DFT (r2SCAN) gives K2SeCl4 (I4/mmm) an E_form of -1.44 eV per atom.

MACE-MPA-0 (machine-learned potential) gives trigonal AlGa4InSb6 (P3m1) (under uniaxial strain of -1.5% in the [11-20] direction) a lowest zone-center optical phonon frequency (negative if imaginary) of 26.66 1/cm.

hybrid DFT (HSE06) gives tetragonal beryllium telluride (P4_2/mnm) a theoretical VBM–CBM gap of 2.68 eV. In experiments on BeTe (F-43m), the band gap is 2.8 eV.

optB88-vdW gives beta-TaNO (P21/c) an E_form of -2.41 eV per atom.

HISS gives orthorhombic WTi (Pmm2) (remark: doubtful: the average over energy may be far from the value at the Fermi level itself, and can even change the other way) a mean density of states in a window of roughly ±0.2 eV centred on EF of 0.402 states/eV per atom.

DFT-PBEsol predicts that monoclinic Rb2Cs2I3Br (Cm) has an E_form of -1.70 eV per atom.

mBEEF gives rhombohedral MgPSe3 (R-3) (remark: doubtful: it includes the strain energy of another functional's geometry) an E_form of -0.68 eV per atom.

vdW-DF-cx gives rhombohedral Sc2N (R-3m) a mean density of states in a window of roughly ±0.2 eV centred on EF of 0.836 states/eV per atom and a relative total energy (P63mc phase taken as zero) of 3.84 meV atom⁻¹.

HISS gives triclinic Al2Cd2ZnS6 (P1) a theoretical VBM–CBM gap of 3.80 eV.

mTASK gives rhombohedral RuLaBa2O6 (R-3) (under uniaxial strain of -1% in the [11-20] direction) (remark: not the ground state) a theoretical VBM–CBM gap of 1.53 eV.

DSH gives tetragonal magnesium monosulfide (P4_2/mnm) a theoretical min. direct gap of 5.605 eV.

SevenNet-l3i5+D3(BJ) (machine-learned potential) gives tetragonal ZnLiSbO4 (I-4) an elastic constant C44 of 31.76 GPa and a Poisson's ratio (Voigt–Reuss–Hill average) of 0.368.

MACE-MPA-0 (machine-learned potential) gives Ti3Nb3Ir2 (R32) a G_Hill of 42.75 GPa, an E_Hill of 119.0 GPa, an elastic constant C11 of 235.1 GPa, an elastic constant C12 of 151.7 GPa, an elastic constant C13 of 156.8 GPa and an elastic constant C33 of 257.6 GPa.

DFT (r2SCAN) gives orthorhombic Mo6B3C (Amm2) a mean density of states in a window of roughly ±0.2 eV centred on EF of 0.475 states/eV per atom.

optB86b-vdW+U+SOC gives Lu2B (R-3m) (on the lattice of Gd2B) a mean density of states in a window of roughly ±0.2 eV centred on EF of 1.439 states/eV per atom.

DFT (r2SCAN) gives chalcopyrite magnesium silicon arsenide (I-42d) a theoretical density of 3.593 g/cm^3, a nearest-neighbor distance averaged over all atoms of 2.424 angstrom, an a-axis lattice constant of 5.911 angstrom, a c-axis lattice parameter of 10.70 angstrom and a mean Mg-site bond distance (CN = 4) of 2.614 angstrom. Experiment gives it a = 5.908, c = 10.6 Å.

optB86b-vdW predicts that triclinic Si2Sb2Te3Se3 (P1) has a mixing enthalpy with respect to R-3 SiSbTe3 and R-3 SiSbSe3 of 4.495 meV atom⁻¹.

hybrid DFT (HSE06) gives tetragonal CdAuNi2 (P4/mmm) (under uniaxial strain of -1% in the [100] direction) (remark: without LO-TO splitting) a top zone-centre optical mode of 220 1/cm.

PET-MAD-S 1.6 (machine-learned potential) predicts that hexagonal RuNbGe (P-6m2) has an elastic constant C44 of 45.37 GPa, a Poisson's ratio (Voigt–Reuss–Hill average) of 0.352, a polycrystalline longitudinal sound velocity of 5.342 km s⁻¹, a S-wave velocity of the polycrystalline material of 2.552 km s⁻¹ and an elastic-constant Debye temperature TD of 343.1 K.

MACE-MPA-0 (machine-learned potential) gives MnFe2Co (R-3m) an average volume per atom of 11.2 A^3/atom.

hybrid DFT (HSE06) gives triclinic LuRb3BrCl5 (P1) an E_form of -2.22 eV per atom.

PBEsol+DMFT gives tetragonal SnMnSr (P4/nmm) (same cell size and shape as BaMnSn) a theoretical VBM–CBM gap of 0.00 eV.

PET-OMAD-S (machine-learned potential) gives tetragonal Hg2Zr3Hf (P4mm) (remark: without LO-TO splitting) a top zone-centre optical mode of 193 1/cm.

DFT-PBEsol predicts that CsZnCuSe2 (Cmme) has a me* of 0.38 mₑ.

PET-MAD-S 1.6 (machine-learned potential) predicts that trigonal Ga3N2As (P3m1) ((10-10) in-plane biaxial strain of +2%) has an E_strain of 8.453 meV atom⁻¹ and an avg. in-plane stress (+ = tension) of 4.507 GPa.

DFT (r2SCAN) gives WMo3 (Cmmm) a mean density of states in a window of roughly ±0.2 eV centred on EF of 0.536 states/eV per atom, an average electron speed at the Fermi level of 7.552 10⁵ m/s, a Drude plasma energy ħω_p averaged over directions of 8.093 eV and a product of resistivity and electron mean free path, averaged over directions of 6.946 10⁻¹⁶ Ω m².

DFT (r2SCAN) gives tetragonal Nb2VCN2 (I4/mmm) (same cell size and shape as TiNb2CN2) a product of resistivity and electron mean free path along the c direction of 84.16 10⁻¹⁶ Ω m².

DFT (r2SCAN) gives cubic Li3Zn (Pm-3m) a theoretical density of 2.155 g/cm^3, a nearest-neighbor distance averaged over all atoms of 2.863 angstrom, an a-axis lattice constant of 4.050 angstrom and a mean Li-site bond distance (CN = 12) of 2.863 angstrom.

DFT (r2SCAN) predicts that orthorhombic GaAl3N2P2 (Cmm2) has a theoretical density of 3.336 g/cm^3, a nearest-neighbor distance averaged over all atoms of 2.061 angstrom, an a-axis lattice constant of 6.956 angstrom, a cell length b of 7.022 angstrom, a c-axis lattice parameter of 4.905 angstrom and a mean nearest-neighbour (NN) distance of phosphorus for a coordination number of 4 of 2.287 angstrom.

DFT (r2SCAN) gives HfZrB4 (Immm) a theoretical density of 8.589 g/cm^3, a nearest-neighbor distance averaged over all atoms of 2.056 angstrom, an a-axis lattice constant of 3.151 angstrom, a cell length b of 5.460 angstrom, a c-axis lattice parameter of 7.032 angstrom and a mean Zr-site bond distance (CN = 12) of 2.531 angstrom.

hybrid DFT (HSE06) predicts that CsRb3Pb4Br12 (Pm) (remark: doubtful: it includes the strain energy of another functional's geometry) has a mixing enthalpy with respect to Pnma CsPbBr3 and Pnma RbPbBr3 of 0.049 meV atom⁻¹.

MACE-MPA-0 (machine-learned potential) gives CuPd3Ni4 (R-3m) an elastic constant C44 of 65.92 GPa, a highest Γ-point phonon frequency of the simulation cell of 274.0 1/cm, a mixing enthalpy with respect to R-3m PdNi and R-3m CuNi of 0.866 meV atom⁻¹, a Poisson's ratio (Voigt–Reuss–Hill average) of 0.314, a polycrystalline longitudinal sound velocity of 5.207 km s⁻¹ and a S-wave velocity of the polycrystalline material of 2.713 km s⁻¹.